AM05 run on Be3Al2Si6O18 beryl finished: isotropic modulus of rigidity = 72.8 GPa, isotropic Young's modulus = 192 GPa, orientation-averaged Poisson's ratio = 0.317, single-crystal elastic constant C11 = 291 GPa, single-crystal elastic constant C12 = 125 GPa, single-crystal elastic constant C13 = 117 GPa; vs experiment: shear modulus = 79.15 GPa (beryl, single crystal, 298 K, sample of density 2.698 g/cm3, Hill average from single-crystal elastic constants, ultrasonic pulse), Poisson's ratio = 0.306 (beryl, single crystal, 298 K, sample of density 2.724 g/cm3, Hill average from single-crystal elastic constants, ultrasonic pulse), C11 = 280 GPa (beryl, single crystal, adiabatic), C12 = 128.9 GPa (hexagonal, single crystal, 298 K), C13 = 118.5 GPa (hexagonal, single crystal, 298 K)
rev-vdW-DF2 run on powellite (calcium molybdate) finished: isotropic modulus of rigidity = 38.5 GPa, isotropic Young's modulus = 99.8 GPa, orientation-averaged Poisson's ratio = 0.295, single-crystal elastic constant C11 = 145 GPa, single-crystal elastic constant C12 = 62.4 GPa, single-crystal elastic constant C13 = 48.5 GPa; vs experiment: shear modulus = 40 GPa (tetragonal, single crystal, 298 K, Hill average of single-crystal constants, adiabatic, ultrasonic pulse), Young's modulus = 103 GPa, Poisson's ratio = 0.291 (293 K, Hill average from single-crystal elastic constants), C11 = 144 GPa (single crystal, 293 K), C12 = 64.8 GPa (single crystal, 293 K), C13 = 46.6 GPa (tetragonal, single crystal, 298 K)
PBEsol run on cubic Y2O3 [Ia-3] finished: isotropic modulus of rigidity = 64.5 GPa, isotropic Young's modulus = 169 GPa, orientation-averaged Poisson's ratio = 0.310, single-crystal elastic constant C11 = 220 GPa, single-crystal elastic constant C12 = 113 GPa, single-crystal elastic constant C13 = 113 GPa; vs experiment: shear modulus = 67 GPa, Young's modulus = 176.2 GPa (polycrystal, 99.99% dense, ultrasonic pulse-echo), Poisson's ratio = 0.298 (293 K), C11 = 233 GPa (cubic, single crystal, 298 K), C12 = 112.4 GPa (single crystal, 295 K, Brillouin spectroscopy)
revPBE+D3 run on triclinic copper(II) tungstate finished: isotropic modulus of rigidity = 52.3 GPa, isotropic Young's modulus = 134 GPa, orientation-averaged Poisson's ratio = 0.286, single-crystal elastic constant C11 = 170 GPa, single-crystal elastic constant C12 = 96.4 GPa, single-crystal elastic constant C13 = 92.8 GPa